{"formula": "CaSrPI", "sg": "Pmm2, No. 25", "xc": "DFT (PBEsol)", "calculated minimum vertical band gap [eV]": 1.095}
{"formula": "wurtzite zinc telluride", "case": "under uniaxial strain of -2% in the [0001] direction", "expt.": "unstrained ZnTe (P63mc): volume = 27.59 Å³/atom (diffraction)", "xc": "DFT (r2SCAN)", "mean atomic volume [Å³/atom]": 28}
{"formula": "hafnium(IV) oxide", "sg": "P42/nmc, No. 137", "expt.": "HfO2 (phase not stated): density = 10.2 g/cm³", "xc": "DFT (PBEsol)", "crystal density [g/cc]": 10.80, "cell length a [Å]": 3.552, "lattice constant c [Å]": 5.131}
{"formula": "ordered AlAs0.5Sb0.5", "sg": "P3m1, No. 156", "case": "under uniaxial strain of +3% in the [1-100] direction", "xc": "DFT (PBE)", "mean atomic volume [Å³/atom]": 27}
{"formula": "fluorite-type In2Pt", "xc": "DFT (LDA)", "remark": "doubtful: it includes the strain energy of another functional's geometry", "formation energy per atom [eV/atom]": -0.5}
{"formula": "Au2GeCO", "sg": "Amm2", "xc": "DFT (PBEsol)", "crystal density [g/cc]": 11.51, "avg. NN distance rNN [Å]": 2.020}
{"formula": "α-Ti", "sg": "P63/mmc", "case": "+2.4% biaxial strain in the (0001) plane", "expt.": "unstrained Ti (P63/mmc): volume = 17.66 Å³/atom (diffraction)", "xc": "revTPSS", "mean atomic volume [Å³/atom]": 17}
{"formula": "AlNi2W", "sg": "Fm-3m, No. 225", "xc": "DFT (r2SCAN)", "lowest zone-center optical phonon frequency (negative if imaginary) [cm-1]": 150.0}
{"formula": "purple plague (AuAl2)", "sg": "Fm-3m", "case": "+1.5% uniaxial strain along [001]", "xc": "EAM (force field)", "strain energy per atom [meV/atom]": -0.587, "σ_uniaxial (tensile > 0) [GPa]": -0.636}
{"formula": "MgS", "sg": "P3m1", "case": "+2% biaxial strain in the (0001) plane, other dimensions held", "xc": "HSE06@PBE", "calculated minimum vertical band gap [eV]": 4.075}
{"formula": "AlBiS3", "sg": "P21/m, No. 11", "xc": "PET-OMat-S (machine-learned potential)", "mean atomic volume [Å³/atom]": 24}
{"formula": "MoSeTe", "sg": "Pm, No. 6", "case": "uniaxial [001] strain of +1.5%, laterally clamped", "xc": "rev-vdW-DF2", "avg. NN distance rNN [Å]": 2.607, "shortest Se nearest-neighbour distance [Å]": 2.538, "distance from selenium to the furthest atom in its first coordination sphere [Å]": 2.563}